r2SCAN+rVV10 run on BaSi3P2S4 [P21] finished: density = 3.08 g/cm³, energy above competing phases = 74 meV/atom, cohesive energy = 4.51 eV/atom
r2SCAN+U+rVV10 run on KMnO2 [C2/m] finished: volume = 12.8 Å³ per atom
DFT-r2SCAN run on RuIrZn2 [Fm-3m] finished: volume = 13.5 Å³ per atom
DFT-HSE06 run on thallium monochloride [P63/mmc] finished: calculated least direct gap = 2.82 eV [measured: TlCl (Pm-3m): smallest direct gap = 3.42 eV]
HSE06+D3 run on CsLa2I4Br [I4/mcm] finished: volume = 35.9 Å³ per atom
DFT-r2SCAN run on PdGeF8 [Imm2] finished: density = 4.68 g/cm³, energy above competing phases = 26 meV/atom, cohesive energy = 3.42 eV/atom
DFT-r2SCAN run on RbKHgS2 [P4/nmm] finished: energy of formation = -1.01 eV per atom
r2SCAN+rVV10 run on AgTcF7 [Pc] (remark: the magnetic order is undecided) finished: net moment = 0.00 μB per atom
DFT-r2SCAN run on ruthenium monoboride [P63/mmc] finished: net moment = 0.00 μB per atom
DFT-r2SCAN run on NaRu2P2 [I4/mmm], no spin finished: density = 6.15 g/cm³, cohesive energy = 4.79 eV/atom, states at Fermi level = 0.47 per eV per atom
DFT-r2SCAN run on EuAuSi [P-6m2] finished: shear modulus = 29 GPa, Young's modulus = 77 GPa
DFT-r2SCAN run on CoPd2Te4 [C2/m] finished: volume = 22.4 Å³ per atom
r2SCAN+U run on LiFe2TiO6 [P1] finished: density = 4.40 g/cm³, energy above competing phases = 71 meV/atom
DFT-r2SCAN run on LuTaGe [I4/mmm] finished: largest atomic moment = 0.11 μB, magnetisation = 0.07 T, size of the spin polarisation at Fermi level = 14 %, lead of parallel spins over the best other order = 20 meV per magnetic atom
DFT-r2SCAN run on Hf3InN [Pm-3m] finished: energy of formation = -0.81 eV per atom
DFT-r2SCAN run on Li7Rh [Fm-3m] finished: highest zone-centre line's slope with pressure = 16.03 cm⁻¹ per GPa, highest zone-centre line's Grüneisen parameter = 0.92, least Grüneisen parameter of a zone-centre line above 50 cm⁻¹ = 0.11, bulk modulus under hydrostatic pressure = 28 GPa, highest vibration at Γ, without the longitudinal shift = 478 cm⁻¹
DFT-PBE run on magnesium tellurite [Pnma] finished: energy of formation = -1.68 eV per atom
r2SCAN+rVV10 run on NaMn2AsTe [I41md] finished: volume = 24.4 Å³ per atom
r2SCAN+U run on Cs2FeSnF6 [Immm] finished: energy of formation = -2.68 eV per atom
DFT-r2SCAN run on LiRhSi [P63/mmc] finished: net moment = 0.00 μB per atom
DFT-r2SCAN run on Rh2FeAl [Fm-3m] finished: volume = 13.3 Å³ per atom
DFT-PBE run on NaFe3O5 [P21] finished: net moment = 0.00 μB per atom
r2SCAN+rVV10 run on HgO [I41/acd] finished: volume = 17.9 Å³ per atom [measured: HgO (Imm2): volume = 16.13 Å³/atom (diffraction)]
DFT-r2SCAN run on BAsO3 [P213] finished: density = 1.98 g/cm³, energy above competing phases = 13 meV/atom, cohesive energy = 5.41 eV/atom